r2SCAN meta-GGA predicts that NbS6Ta2W in R3 has an E_f of -0.95 eV atom⁻¹.
AM05 predicts that AsBi4Ga3In2 in R3m (remark: doubtful: it includes the strain energy of another functional's geometry) has an E_f of 0.01 eV atom⁻¹.
DFT (PBEsol) predicts that Co2Fe in C2/c (-1.2% uniaxial deformation along [010]) has a unit-cell parameter a of 7.378 angstrom, a lattice constant b of 4.256 angstrom, a unit cell dimension c of 4.770 angstrom, a crystallographic density Dx of 9.022 g/cm3, a mean nearest-neighbour distance of 2.440 angstrom and a shortest bond length from Co to its first coordination sphere of 2.440 angstrom.
HISS predicts that Co3N in P6322 (-2.25% biaxial strain in the (11-20) plane) (remark: doubtful: the cell isn't fully relaxed) has a cell volume per atom of 11.5 A^3/atom.
r2SCAN meta-GGA gives Al4HfO10Ti in Amm2 a crystallographic density Dx of 4.844 g/cm3, a mean nearest-neighbour distance of 1.863 angstrom, a unit-cell parameter a of 9.951 angstrom, a lattice constant b of 3.609 angstrom, a unit cell dimension c of 9.437 angstrom and a mean Ti–neighbor distance (6 nearest neighbors) of 1.979 angstrom.
OFR2 predicts that LuO4Y in Cm has an E_f of -3.10 eV atom⁻¹.
BEEF-vdW gives HfSe2Te2W in P-6m2 a DOS near EF (about ±0.2 eV) of 0.410 states/eV per atom.
r2SCAN meta-GGA gives CdSeTeZn in Pmm2 ((001) biaxial strain, ε = +2%) a longest center-to-vertex distance in the Cd coordination polyhedron of 2.809 angstrom and a (001) out-of-plane strain of -2.570 %.
r2SCAN meta-GGA gives C4MoNb2Ta in Pmm2 an E_f of -0.51 eV atom⁻¹.
MS-B86bl gives Ti3Cu4 in I4/mmm a DOS near EF (about ±0.2 eV) of 0.418 states/eV per atom, a near-EF spin polarization of -3.23 % and a maximum local spin moment of 0.346 Bohr magnetons. Experimentally, Ti3Cu4 (I4/mmm) has an ordered moment of 0.17 μB (single crystal, for Ti, 5 K, single-crystal neutron diffraction).
PET-OMat-S (machine-learned potential) gives Mg2ScCu in P4mm an isotropic shear modulus μ (Hill approximation) of 26.90 GPa, a Hill Young's modulus EH of 68.64 GPa, a c11 of 86.42 GPa, a c12 of 24.81 GPa, a c13 of 44.64 GPa and a c33 of 59.53 GPa.
r2SCAN meta-GGA gives In3LaSc2 in P4/mmm a DOS near EF (about ±0.2 eV) of 0.592 states/eV per atom, an isotropic shear modulus μ (Hill approximation) of 26.09 GPa, a Hill Young's modulus EH of 68.82 GPa, a c11 of 71.16 GPa, a c12 of 59.96 GPa and a c13 of 55.21 GPa.